First-principles data

CaNiSi₂ [R-3m, #166] | LDA | ρλ figure of merit for basal-plane transport 13.80 10⁻¹⁶ Ω m² | ρ × λ parallel to the c axis 21.32 10⁻¹⁶ Ω m²
Cd₄ZnSSe₄ [R3m, #160] | PBEsol | hole effective mass (harmonic mean over directions) 0.181 mₑ
Ga2Al2P3Sb [R3m] | GFN1-xTB (tight binding) | lowest zone-centre optic mode frequency (negative when imaginary) 27.80 cm-1
AgAlTe₂ [P-4m2, #115] | PBEsol (remark: doubtful) | static k value 11
NaScS₂ [R3m, #160] | HSE06 | calculated band gap Eg 2.8 eV
Ni3CuAl2 [P3m1] | PET-OMat-S (machine-learned potential) | volume per atom 12 Å³/atom
CsLiTe [P4/nmm, #129] | TPSS | hole effective mass (harmonic mean over directions) 0.771 mₑ
ZrHf₂B₆ [P6/mmm, #191] | r2SCAN | volume per atom 10 Å³/atom
In₆PN₄Sb [P3m1, #156] | PET-MAD-S 1.6 (machine-learned potential) | volume per atom 20 Å³/atom
ordered In₀.₅Al₀.₅N [Pmc2₁, #26], biaxial ε∥ = -1.6%, (010) plane | PBEsol on HSE06 bands+SOC | μn (directional avg., T = 300 K) 671.0 cm2/V·s | average electron mobility in the strained plane at room temperature 622.8 cm2/V·s | out-of-plane electron mobility at room temperature under in-plane strain 767.2 cm2/V·s | direction-averaged hole drift mobility at room temperature 38.29 cm2/V·s | average hole drift mobility in the plane of strain at room temperature 52.99 cm2/V·s | p-type carrier mobility at room temperature, perpendicular to the plane of applied strain 8.889 cm2/V·s
V₄CrFe [P4/mmm, #123] | LDA | volume per atom 12 Å³/atom
MgGeN₂ [I-42d, #122], under 3 GPa | PBEsol | calculated band gap Eg 2.7 eV [measured: MgGeN2 (Pna21): band gap 4.28 eV (film, optical transmittance)]